A sheet of SeZn was studied in SevenNet-0 (machine-learned potential), where its average in-plane Young's modulus Y_2D equals 54.15 N/m.
tetragonal H2O (P4_2nm, #102) was studied in rev-vdW-DF2, where its atomic volume equals 6.1 A^3/atom. When H2O (R-3) is measured, the volume is 8.45 Å³/atom (diffraction).
Within LDA, hexagonal N2SZr2 (P6_3/mmc, #194) (+3% strain applied along the [1-100] axis) is found to have an atomic volume of 14.1 A^3/atom. As measured, unstrained N2SZr2 (P63/mmc) has a volume of 14.47 Å³/atom (diffraction).
Within PBEsol, huntite-type B4LaO12Sc3 is found to have an atomic volume of 11.1 A^3/atom. Experiment gives B4LaO12Sc3 (Cc) a volume of 11.10 Å³/atom (diffraction).